Computed values

Ga₃BN₄ (space group Cc) / HSE06 / net magnetic moment: 0.00 μB per atom
TiFeOs₂Al₂ (space group P-3m1) / r2SCAN, from the Fermi surface / mean plasma frequency: 1.80 eV
PaRu3 (space group Pm-3m) / r2SCAN / net magnetic moment: 0.00 μB per atom
KHf₂Se₄ (space group Pnma) / r2SCAN+rVV10 / shear modulus: 37 GPa / Young's modulus: 93 GPa
ordered BiCd₀.₅Zn₀.₅O₂Cl (space group Pm) / HSE06 / theoretical least direct gap: 4.56 eV
K₆NaCu₇Te₇ (space group P6₃/m) / HSE06 / theoretical band gap with spin-orbit coupling: 1.51 eV
ordered Zn₂In₁.₅Al₁.₅SbN₆ (space group P1) / r2SCAN+rVV10 / shear modulus: 77 GPa / Young's modulus: 201 GPa
(NH4)2Cd(NH3)2(C2O4)Cl2 (space group P-1) / r2SCAN+rVV10 / volume: 9.5 Å³ per atom
BaNd₂Ir₂H₁₂Te (space group P2₁/m) / r2SCAN / bulk modulus: 55 GPa
ordered In₀.₈Ga₀.₂As (space group R3m) / HSE06 / theoretical band gap: 0.36 eV [measured: In0.8Ga0.2As (alloy, zinc blende, F-43m): band gap = 0.55 eV (film, 77 K, photoluminescence)]
Pr₇O₈Te₂ (space group I4mm) / r2SCAN+rVV10 / shear modulus: 24 GPa / Young's modulus: 61 GPa
LiAl₂VN₄ (space group I-42m) / r2SCAN / shear modulus: 90 GPa / Young's modulus: 228 GPa
CdSc8In22TcS48 (space group R3) / r2SCAN / bulk modulus: 84 GPa
LiCa₂IBr₂ClF (space group P2₁/m) / r2SCAN+rVV10 / bulk modulus: 25 GPa
MgPdTeO₆ (space group P321) / NEVPT2 / energy of Ni²⁺'s ³T2 band: 0.98 eV / energy of Ni²⁺'s ³T1(F) band: 1.67 eV / energy of Ni²⁺'s ³T1(P) band: 3.29 eV
CrFe₂ (11-20) surface (space group P-3m1) / r2SCAN / surface energy: 2.74 J/m²
Y₅Ta₂O₁₂ (11-1) surface (space group C2/m) / r2SCAN+rVV10 / work function: 2.85 eV
CaIr (space group P6₃/mmc) / r2SCAN / net magnetic moment: 0.00 μB per atom
ordered Hg₀.₅Cd₀.₅Te₀.₂S₀.₈ (space group C2) / HSE06 / theoretical band gap: 0.69 eV
Nb₁₅VMn₁₅Be (space group R3m) / r2SCAN / net magnetic moment: 0.00 μB per atom
bismuth(III) arsenate (space group P2₁/c) / r2SCAN / bulk modulus: 87 GPa
Ta₃Ni₁₁Te₂ (001) surface (space group I4/mmm) / RPBE / adsorption energy of H by RPBE: 0.41 eV / adsorption energy of S by RPBE: 1.37 eV / adsorption energy of H less that of S by RPBE: -0.96 eV
(AsH₃)(H₂S)₇(As₄S₄)₄ (space group P1) / HSE06 / theoretical least direct gap: 2.81 eV
potassium niobium oxide (space group P4mm) / r2SCAN+rVV10 / formation energy: -2.83 eV per atom [measured: KNbO3 (orthorhombic perovskite, Amm2): formation enthalpy = -1336 kJ/mol (powder, 298 K, oxide melt solution calorimetry with thermochemical cycle)]
Na4Li3Ag2Mg3Te8 (space group P1) / r2SCAN / formation energy: -0.94 eV per atom
MgWOsZn (100) surface (space group F-43m) / r2SCAN / surface energy: 2.03 J/m²
Ti12Al7Si17 (space group Amm2) / PBEsol / formation energy: -0.62 eV per atom
molybdenum diphosphide (space group Pm) / r2SCAN / mean surface energy of the equilibrium shape: 0.77 J/m² / share of the equilibrium shape on its main form of face: 63 % / flatness of the equilibrium shape: 3.65 / elongation of the equilibrium shape: 1.07 / sphericity of the equilibrium shape: 0.70 / formation energy of a 5 nm particle: -0.251 eV per atom
FeCo2Ni2Zn (space group P4/mmm) / r2SCAN / formation energy: -0.09 eV per atom
ordered Hf₀.₅Ti₀.₅O₂ (space group R3) / r2SCAN, harmonic / lowest optical phonon at Γ (negative if imaginary) by r2SCAN: 92 cm⁻¹ / highest phonon at Γ without the LO shift by r2SCAN: 788 cm⁻¹ / lowest phonon among the waves that double the cell (negative if imaginary) by r2SCAN: 57 cm⁻¹ / most imaginary phonon (negative, or 0 if there is none) by r2SCAN: 0 cm⁻¹ / top of the phonon spectrum by r2SCAN: 803 cm⁻¹ / mean phonon frequency by r2SCAN: 380 cm⁻¹
CsNdSe2 (space group R-3m) / r2SCAN+rVV10 / volume: 34.2 Å³ per atom
Sn2AsTe (space group R-3m) / r2SCAN+rVV10 / shear modulus: 13 GPa / Young's modulus: 34 GPa